Computed values

Within DFT-HSE06, K2Mo2O7 (potassium dimolybdate) (P-1) is found to have a theoretical energy gap of 4.87 eV. Within PBEsol, for the best-conducting or the mean polarisation, Sc4O (Cmce) (wavelength: 633, thickness: 10) (remark: above a zero of ε1 at 3.88 eV that is too damped to count) is found to have a lowest plasmon energy (best-conducting or mean polarization) of 12.36 eV. Within DFT-r2SCAN, Cd2Zn2TeSe3 (C2) is found to have a formation energy of -0.73 eV/atom. CsTe4Se2 (P1) was studied in phonons at Γ and the response to a field (r2SCAN+rVV10), where its relative permittivity εr (static, AMSET input) equals 19.7 and its effective polar optical phonon energy ħω_po equals 10 meV. rubicline (RbAlSi3O8) was studied in DFT-r2SCAN (remark: or more), where its hole effective mass in the heaviest direction equals 50 m₀. Gd2Si2O7 (P-1) was studied in derived from displacements and Berry phases for the dielectric response (r2SCAN), where its mean polar phonon frequency equals 110 cm^-1. Within DFT-r2SCAN, MnPtAsO6 (P-31c) is found to have an average volume per atom of 10.2 Å³/atom. Within phonons at Γ and the response to a field (r2SCAN), Li2PbSiS4 (I-42m) is found to have an effective polar optical phonon energy ħω_po of 20 meV. Within DFT-r2SCAN, Li6MgPb2 (P-3m1) is found to have a degree of current spin polarization (negative when minority-spin dominated) of 0.00 %, a ħω_p (minimum over directions) of 2.63 eV, a maximum plasma frequency over all directions of 3.35 eV, a ρλ product of 32.7 10⁻¹⁶ Ω m², a product of bulk resistivity and mean free path along the most favourable axis of 28.8 10⁻¹⁶ Ω m² and a product of bulk resistivity and mean free path along the least favourable axis of 45.2 10⁻¹⁶ Ω m². Experiment gives MgZn2Se3 (alloy, P63mc) a thermal conductivity of 2.287 W/(m K) (295 K, photopyroelectric calorimetry). MgZn2Se3 (Imm2) (temperature: 300) was studied in Boltzmann equation in PET-MAD, on a structure that the potential relaxed and DFT didn't, where its MLIP-BTE ⟨κ_lat⟩ at 300 K equals 14.88 W/(m·K), its lattice thermal conductivity along the most conductive direction at 300 K from the Boltzmann transport equation with a machine-learned potential equals 15.82 W/(m·K), its κL along the lowest-κ direction at 300 K (MLIP, BTE) equals 14.21 W/(m·K), its max/min LTC anisotropy at 300 K (MLIP-BTE) equals 1.11, its isotropic average of κl at 300 K in the absence of isotopic disorder (MLFF-based Boltzmann transport calculation) equals 15.68 W/(m·K) and its average fractional linewidth Γ/ω at T = 300 K from the phonon BTE with an ML potential equals 0.77 %. Within DFT-r2SCAN, HgCd5O6 (C2/m) is found to have a formation energy of -1.08 eV/atom. Within DFT-r2SCAN, Er2O2Te (C2/c) is found to have a bulk modulus B0 of 69 GPa. Cs5K4Au (I4/m) was studied in DFT-r2SCAN, where its formation energy equals -0.02 eV/atom. As measured, CsSnS3 (P-1) has a band gap of 2.44 eV (triclinic). Within DFT-HSE06, CsSnS3 (P-1) is found to have a theoretical minimum direct energy gap of 2.75 eV. Within DFT-r2SCAN, Gd2HgS4 (Fd-3m) is found to have a theoretical energy gap of 0.68 eV. Within r2SCAN, from the Fermi surface, Pd4Al (I4/m) is found to have a mean plasma frequency of 4.62 eV. Within DFT-r2SCAN, CsUNbO6 (P21/c) is found to have a modulus of elasticity in shear of 17 GPa and a Young modulus of 44 GPa. The (001) face of LaTaON2 (lanthanum tantalum oxynitride) (Fmmm) was studied in DFT-r2SCAN, where its surface formation energy equals 1.53 J m-2. Hf2Ni2Si3 (Cmcm) was studied in DFT-r2SCAN, where its average volume per atom equals 14.3 Å³/atom. Within Boltzmann equation in r2SCAN+U, with Ga's mass set to 52, spinel cobalt gallate (temperature: 300, mass of: Ga, mass: 52.0) (remark: without scattering by spins) is found to have an average lattice thermal conductivity at 300 K (BTE, r2SCAN+U) with the atomic mass of one element changed of 24.67 W/(m·K), a lattice thermal conductivity along the most conductive direction at 300 K from the Boltzmann transport equation (r2SCAN+U, atomic mass of one element changed) of 24.67 W/(m·K), a lowest directional κL at 300 K (r2SCAN+U, phonon BTE, one element's mass altered) of 24.67 W/(m·K), a ratio of highest to lowest directional lattice thermal conductivity at 300 K from the Boltzmann transport equation with r2SCAN+U and a modified atomic mass for one element of 1.00, an isotopically pure κ_lat at 300 K (orientational average, phonon BTE, r²SCAN+U, mass substitution on one element) of 24.78 W/(m·K) and a κ_lat(300 K) along the a axis from the BTE with r2SCAN+U force constants and mass substitution on one element of 24.67 W/(m·K). The (124) face of In4BiP3 (Amm2) was studied in r2SCAN+rVV10, where its surface formation energy equals 0.60 J m-2. Within DFT-r2SCAN, Ta4GaC3 (P63/mmc) is found to have a bulk modulus B0 of 254 GPa. Within DFT-HSE06, SrPdTeO6 (P312) is found to have a 300 K lattice thermal conductivity (LTC) along a from the Peierls–Boltzmann equation using HSE06 of 14.45 W/(m·K), a κL along b at 300 K (BTE, HSE06) of 14.45 W/(m·K), a HSE06 κph(300 K) along the crystallographic c axis from the Peierls–Boltzmann equation of 4.84 W/(m·K), a phonon mean free path at which the normalized cumulative κL reaches 0.5 (BTE with HSE06, T = 300 K) of 36.0 nm, a κL,avg (300 K, isotopically pure, BTE, HSE06) of 11.48 W/(m·K) and a relative contribution of four-phonon processes to the scattering of heat-carrying modes at 300 K, from the Boltzmann transport equation with HSE06 of 5.8 %. Cu2CdGeTeS3 (Cm) was studied in r2SCAN+rVV10, where its average volume per atom equals 21.5 Å³/atom. Pb2WO5 (C2/m) was studied in DFT-HSE06, where its average volume per atom equals 18.3 Å³/atom. HgNO2 (mercurous nitrite) (P21/c) was studied in r2SCAN+D4, where its theoretical energy gap equals 2.26 eV. Within derived from AMSET without the carriers' screening of phonons (r2SCAN's bands fitted to HSE06's, with spin-orbit coupling), and from the phonons' Boltzmann equation (r2SCAN), Mg2CdZn2Se5 (C2) (temperature: 300) is found to have a figure of merit zT at 900 K and optimal electron doping, with κl scaled from its 300 K value of 0.174. Within DFT-r2SCAN, NaCuZrS3 (Pnma) is found to have a crystal density of 3.79 g/cm^3, a signed distance to the hull of all other phases (positive above) of -16 meV atom⁻¹ and a cohesion energy of 4.67 eV/atom. The (0001) face of ReIr3 (P63/mmc) was studied in DFT-r2SCAN, where its surface formation energy equals 2.60 J m-2. Within DFT-HSE06, ScNbNi2Pb2 (R3m) is found to have a theoretical energy gap of 0.53 eV. Sc4Ag3Ga (Im-3m) was studied in Meep, on r2SCAN, where its WGP ER (λ = 248 nm) equals 31.4 dB and its TM transmittance of the wire-grid polarizer at 248 nm equals 44 %. TiAs (titanium arsenide) (P63/mmc) was studied in DFT-r2SCAN, where its crystal density equals 5.90 g/cm^3, its signed distance to the hull of all other phases (positive above) equals -156 meV atom⁻¹, its cohesion energy equals 4.84 eV/atom and its density of states at the Fermi energy equals 0.47 per eV per atom.